When ZnMgO2 (R3m) is calculated with SevenNet-l3i5 (machine-learned potential), the lowest zone-centre optic mode frequency (negative when imaginary) is 118.6 1/cm.

When In2GaP2As (Imm2) is calculated with DFT-PBE, the harmonic mean of the directional hole effective masses is 0.121 m_0.

When Ga6P4SbAs (Pm) is calculated with revPBE, the theoretical band gap is 0.6 eV.

We ran optB88-vdW on MoWTe4 (P-6m2) (under biaxial strain of +2% in the (0001) plane) and found that its V/N is 28 Å^3/atom.

When a sheet of MoS2 (-2.4% biaxial strain in its plane) is calculated with DFT-PBE, the EA is 4.0 eV.

When MgPd2Ti (P4/mmm) (same cell size and shape as TiPd2Zn) is calculated with DFT-r2SCAN (remark: doubtful: the k-mesh, or the interpolation on it, may be too coarse), the near-Fermi-level density of states (DOS, window half-width ≈ 0.2 eV) is 0.755 states/eV per atom and the average electron speed at the Fermi level is 3.457 10⁵ m/s.

When V4Pb2O9F2 (C2/m) is calculated with PBE+U, the magnetization M is 0.0 μ_B/atom.

When alpha-cobalt metal (P63/mmc) (under 20 GPa pressure) is calculated with PET-OMat-S (machine-learned potential), the lowest zone-centre optic mode frequency (negative when imaginary) is 231.0 1/cm.

We ran PW91 on AuLi3 (Fm-3m) and found that its near-Fermi-level density of states (DOS, window half-width ≈ 0.2 eV) is 0.331 states/eV per atom, its average electron speed at the Fermi level is 7.255 10⁵ m/s, its Hill shear modulus is 10.13 GPa, its E_Hill is 27.68 GPa, its elastic stiffness c11 is 36.65 GPa and its elastic stiffness c12 is 33.45 GPa.

When Zn5CaO6 (P3m1) is calculated with DFT-r2SCAN (remark: doubtful: the cell is unstable against strain in DFT), the elastic stiffness c11 is 183.9 GPa, the elastic stiffness c12 is 109.0 GPa, the elastic stiffness c13 is 98.58 GPa, the elastic stiffness c33 is 200.6 GPa and the elastic stiffness c44 is -10.16 GPa.

When WMnSr4O8 (Cmmm) is calculated with DFT-r2SCAN, the highest spin moment of any atom is 4.440 Bohr magnetons.

When CaHgF3 (R3c) is calculated with DFT-PBE, the V/N is 18 Å^3/atom.

We ran DFT-PBEsol on Ni2FeMn (I-4m2) and found that its magnetization M is 1.8 μ_B/atom.

When NiAs-type platinum monobismuthide (P63/mmc) is calculated with rev-vdW-DF2, the V/N is 24 Å^3/atom. When it is measured, the volume is 22.13 Å³/atom (diffraction).

When Nb3HfS4O4 (Cmmm) is calculated with DFT-PBE, the V/N is 16 Å^3/atom.

When In2TeS (Ima2) (+2.4% biaxial strain in the (001) plane) is calculated with DFT-PBEsol, the first-shell Te bond distance (max.) is 2.827 Å and the out-of-plane strain ε⊥ for the (001) orientation is -1.568 %.